GeBi2Te4 [R-3m] by r²SCAN+rVV10 -> energy of formation -0.20 eV per atom [experiment: formation enthalpy -149.8 kJ/mol (powder, 298 K, EMF of concentration cells)]
HfSnCl8 [P2] by PBE+D3(BJ) (remark: doubtful) -> mean electron mass 3.11 electron masses